PBEsol run on CrTa2 [I4/mmm, #139] finished: volume = 15.5 Å³/atom
PBEsol run on SnAg4 [I4/m, #87] finished: volume = 17.8 Å³/atom
PET-OMat-S (machine-learned potential) run on Pb2SeTe [P4/nmm] finished: volume = 32.8 Å³/atom
SevenNet-0 (machine-learned potential) run on Sc4RuPd3 [P4/mmm] finished: volume = 17.8 Å³/atom
r²SCAN run on W2S5O [I4/mmm, #139] finished: volume = 22.9 Å³/atom
PBEsol run on MgHf2Zr [P4mm] finished: volume = 21.9 Å³/atom
MACE-MPA-0+D3(BJ) (machine-learned potential) run on GeP [P-3m1, #164] finished: volume = 19.9 Å³/atom; vs observed: GeP (C2/m): volume 20.75 Å³/atom (90 K, diffraction)
r²SCAN run on TiNb2Mo4Al [R-3m] finished: volume = 16.1 Å³/atom
PET-OMat-S (machine-learned potential) run on Mg5S4Se [I4/mmm, #139] finished: volume = 18.5 Å³/atom
PBEsol run on SnPt2Zr2Si [R3m, #160] finished: volume = 19.9 Å³/atom
r2SCAN+SOC run on PdSr2Ba [Cmcm, #63] finished: volume = 41.9 Å³/atom
PBEsol run on Sc2Y2CSb2 [I4/mmm, #139] finished: volume = 21.8 Å³/atom
PBEsol run on Ni12AlAgCu2 [P-1] (remark: doubtful: it relaxed to a cell whose proportions differ from the given one's by over 8%) finished: volume = 11.0 Å³/atom
rSCAN run on zircon-type ScAsO4 [I41/amd, #141] finished: volume = 11.6 Å³/atom
PBEsol run on AlBiB2O6 [C2, #5] finished: volume = 14.1 Å³/atom
HSE06 run on AlIn2AsSb2 [I-4m2, #119] finished: volume = 30.9 Å³/atom